DFT results

germanium(II) sulfide (GeS) (#216) | PET-MAD-S 1.6 (machine-learned potential) | volume: 28.0 Å³ per atom; vs experiment: GeS (Pnma): volume 20.48 Å³/atom (diffraction)
BiSbTe3, sheet, +2.4% biaxial strain in its plane | GLLB-SC | computed minimum direct band gap: 1.536 eV